According to PBEsol, WC-type molybdenum mononitride [P-6m2] has a volume of 9.9 Å³ per atom. Experimentally, MoN (P63mc) has a volume of 10.01 Å³/atom (diffraction).